DFT results

1. strontium titanium oxide (SrTiO3) (space group Amm2), lattice fixed to that of BaTiO3: DFT (PBE) minimum optical phonon frequency ω_min at the Γ point (imaginary modes negative) -50.44 1/cm, mean clamped-ion dielectric constant 5.198, mean long-wavelength refractive index 2.280; vs observed: unstrained SrTiO3 (Pm-3m): electronic permittivity = 5.8 (powder, infrared reflectivity fit), refractive index = 2.409 (single crystal, at 589 nm)
2. AuPd2Ge (space group Fm-3m): PET-OMat-S (machine-learned potential) minimum optical phonon frequency ω_min at the Γ point (imaginary modes negative) 102.5 1/cm
3. Al4As3Sb (space group Cm): DFT-LDA minimum optical phonon frequency ω_min at the Γ point (imaginary modes negative) 61.71 1/cm
4. ScHgGe (space group F-43m): DFT (PBE) minimum optical phonon frequency ω_min at the Γ point (imaginary modes negative) 122.5 1/cm
5. Sr2SO5 (space group C2/m): MACE-MPA-0 (machine-learned potential) minimum optical phonon frequency ω_min at the Γ point (imaginary modes negative) -68.72 1/cm
6. InSn (space group P63/mmc): WC minimum optical phonon frequency ω_min at the Γ point (imaginary modes negative) 75.69 1/cm
7. LiNaO (space group P4/nmm): DFT (PBEsol) minimum optical phonon frequency ω_min at the Γ point (imaginary modes negative) 171.0 1/cm, mean clamped-ion dielectric constant 2.990
8. bismuth(III) arsenate (BiAsO4) (space group Cmmm): SevenNet-l3i5 (machine-learned potential) minimum optical phonon frequency ω_min at the Γ point (imaginary modes negative) 63.34 1/cm
9. CdZnS2 (space group R3m): Stillinger-Weber (force field) minimum optical phonon frequency ω_min at the Γ point (imaginary modes negative) 98.42 1/cm
10. IrSn2 (space group Fm-3m): DFT-LDA minimum optical phonon frequency ω_min at the Γ point (imaginary modes negative) 148.8 1/cm
11. calcite-type magnesium carbonate: r2SCAN meta-GGA minimum optical phonon frequency ω_min at the Γ point (imaginary modes negative) 218.4 1/cm, mean clamped-ion dielectric constant 2.663, mean long-wavelength refractive index 1.632, birefringence (ne − no) -0.177; vs observed: refractive index = 1.634 (calcite type, geometric mean of ordinary (twice) and extraordinary indices), size of the birefringence = 0.202 (magnesite, single crystal, at 589 nm)
12. CaPbSn2O6 (space group Pmm2): SevenNet-l3i5 (machine-learned potential) minimum optical phonon frequency ω_min at the Γ point (imaginary modes negative) 15.30 1/cm
13. Ni4GeSi3 (space group R3): SevenNet-l3i5 (machine-learned potential) minimum optical phonon frequency ω_min at the Γ point (imaginary modes negative) 101.2 1/cm
14. AuInTe2 (space group P3m1): MACE-MPA-0 (machine-learned potential) minimum optical phonon frequency ω_min at the Γ point (imaginary modes negative) 24.25 1/cm
15. Ga5InAs6 (space group P3m1): PET-OMat-S (machine-learned potential) minimum optical phonon frequency ω_min at the Γ point (imaginary modes negative) 32.78 1/cm
16. Sr2ZrTiO6 (space group P4mm): DFT (PBE) minimum optical phonon frequency ω_min at the Γ point (imaginary modes negative) -68.43 1/cm, mean clamped-ion dielectric constant 4.924, mean long-wavelength refractive index 2.219, birefringence (ne − no) -0.092